Computed values

Q: What does PBE+D3(BJ) give for 1T-SnSe₂ (P3̄m1) (sheared by +4.5% between the [112̄0] and [11̄00] axes)?
A: The mean distance to the closest neighbouring atom is 2.699 angstrom, the shortest center-to-vertex distance in the Sn coordination polyhedron is 2.699 angstrom and the distance from Sn to its farthest first-shell neighbor is 2.756 angstrom.

Q: What does LAK give for linzhiite (FeSi₂) (uniaxial strain ε = +1.5% along [100])?
A: The computed bandgap is 0.0 eV.
When unstrained FeSi2 (beta (orthorhombic), Cmce) is measured, the band gap is 0.81 eV (single crystal, 4 K, optical transmission).

Q: What does MACE-MPA-0 (machine-learned potential) give for trigonal Hg₃SSeTe (P3m1)?
A: The Voigt–Reuss–Hill shear modulus is 13.67 GPa, the modulus of elasticity (Hill average) is 36.72 GPa, the C11 is 61.23 GPa, the C12 is 29.02 GPa, the C13 is 25.29 GPa and the C33 is 69.04 GPa.

Task: estimate the PET-OMAD-S (machine-learned potential) result for InSb (P4/nmm) (remark: doubtful: it includes the strain energy of another functional's geometry).
Answer: ΔE_f 0.1 eV per atom
As measured, InSb (F-43m) has a formation enthalpy of -30.5 kJ/mol.

Q: What does GGA-PBEsol give for orthorhombic YGaSe₂H₂ (Pmm2)?
A: The N(E) within ~0.2 eV of E_F is 0.449 states/eV per atom.

Task: estimate the HSE06@PBE result for CaZnO2 (R3m).
Answer: computed direct gap E_g,dir 3.255 eV

Task: estimate the mBJ result for orthorhombic In₂GaAs₃ (Imm2).
Answer: computed direct gap E_g,dir 0.733 eV

Task: estimate the GGA-PBEsol result for 15R-SiC (R3m).
Answer: m_e* 0.35 m_0
Experiment gives it an electron mass of 1 m_e (15R).

Task: estimate the rSCAN result for rhombohedral Ti₂Si₃C₅ (R3m) (biaxially strained by +1.2% in the (0001) plane) (remark: doubtful).
Answer: m_e* 0.76 m_0

Q: What does PET-OMat-S (machine-learned potential) give for trigonal ordered Mg₀.₅Cd₀.₅Se (P3m1)?
A: The C44 is 14.43 GPa.

Task: estimate the PET-OMat-S (machine-learned potential) result for trigonal AuCuSn₂ (P3m1).
Answer: volume per atom 22 Å³ per atom

Task: estimate the DFT-LDA result for tetragonal ordered Ge₂.₅Si₀.₅N₄ (I4̄) (+2% biaxial strain parallel to (001), zero out-of-plane strain).
Answer: computed bandgap 1.9 eV

Q: What does r²SCAN give for trigonal Al₆PAs₂Sb₃ (P3m1)?
A: The volume per atom is 26 Å³ per atom.

Task: estimate the RPBE result for C15 YFe2 (Fd-3m).
Answer: N(E) within ~0.2 eV of E_F 1.072 states/eV per atom, degree of spin polarisation around E_F -18.79 % and maximum local spin moment 2.031 μ_B
As measured, it has an ordered moment of 1.77 μB (cubic, for Fe, from net magnetization and neutron Y moment).

Task: estimate the GGA-PBEsol result for trigonal Au₃Cu₃Sn₅Sb (P3m1).
Answer: N(E) within ~0.4 eV of E_F 0.358 states/eV per atom

Q: What does PET-MAD-S 1.6 (machine-learned potential) give for monoclinic Ta₃VO₁₀ (Pm) (biaxially strained by +3% in the (001) plane)?
A: The E_strained − E_unstrained is 16.65 meV/atom and the average in-plane normal stress (+ tensile, − compressive) is 6.198 GPa.

Task: estimate the GGA-PBEsol result for monoclinic ordered Ga₀.₅Al₀.₅P₀.₂₅Sb₀.₇₅ (Pm) (biaxially strained by +1.5% in the (001) plane).
Answer: volume per atom 27 Å³ per atom

Q: What does vdW-DF-cx give for orthorhombic TiTaSiGe (Pmmm)?
A: The N(E) within ~0.2 eV of E_F is 0.516 states/eV per atom.

Q: What does AM05 give for cubic K₂TaSbO₆ (Fm3̄m)?
A: The softest optical mode frequency at q = 0 (negative if unstable) is 131.0 cm-1.

Task: estimate the revPBE result for tetragonal Sb₂S₂Te (I4/mmm) (under 3 GPa) (remark: doubtful).
Answer: N(E) within ~0.2 eV of E_F 0.119 states/eV per atom

Task: estimate the MACE-MPA-0 (machine-learned potential) result for trigonal ordered Ta₀.₅Nb₀.₅N (P3m1) (remark: without LO-TO splitting).
Answer: maximum zone-center phonon frequency (no LO-TO splitting) 480 cm-1

Task: estimate the HSEsol result for a two-dimensional structure of HfSnSe₂Te₂.
Answer: computed bandgap 0.0 eV

Q: What does MACE-MPA-0 (machine-learned potential) give for TlInClBr (P4mm)?
A: The ΔE_f is -0.9 eV per atom.

Task: estimate the HSE06@PBE result for rhombohedral ordered NaTa₀.₅Nb₀.₅O₃ (R3).
Answer: computed direct gap E_g,dir 4.561 eV

Task: estimate the LAK result for Hf2ZrSiO8 (C222) (remark: doubtful: it includes the strain energy of another functional's geometry).
Answer: ΔE_f -3.5 eV per atom

Task: estimate the DFT-LDA result for trigonal ordered In₀.₅Al₀.₅N (P3m1) (under 6 GPa).
Answer: computed bandgap 1.2 eV
As measured, In0.5Al0.5N (alloy, wurtzite, P63mc) has an optical gap of 2.56 eV (film, sputtered on sapphire, degenerate n-type 10^20-10^21 cm-3, Burstein-Moss shifted).

Task: estimate the GGA-PBEsol result for monoclinic ordered Si₀.₅Ge₀.₅ (Pm).
Answer: cell length a 6.779 angstrom, b 3.924 angstrom, unit cell dimension c 6.780 angstrom, theoretical density 3.931 g/cc, mean distance to the closest neighbouring atom 2.379 angstrom and lattice angle β of the conventional cell 109.4 degrees

Task: estimate the MS2 result for HfZrSe3Te (P3m1).
Answer: N(E) within ~0.2 eV of E_F 0.167 states/eV per atom

Task: estimate the rSCAN result for Cu3Te2 (P4mm) (remark: doubtful: it includes the strain energy of another functional's geometry).
Answer: ΔE_f -0.1 eV per atom

Task: estimate the SevenNet-0 (machine-learned potential) result for tetragonal SrSnO₃.
Answer: volume per atom 14 Å³ per atom
Measurements on SrSnO3 (Pnma) find a volume of 13.07 Å³/atom (diffraction).

Task: estimate the GGA-PBEsol result for tetragonal Co₂NiCu (I4/mmm).
Answer: cell length a 3.431 angstrom, unit cell dimension c 7.224 angstrom, theoretical density 9.379 g/cc and mean distance to the closest neighbouring atom 2.426 angstrom

Q: What does PBEsol0 give for monoclinic Ba₂LaTaO₆ (C2/m) (+2% biaxial strain parallel to (001), zero out-of-plane strain)?
A: The computed direct gap E_g,dir is 5.776 eV.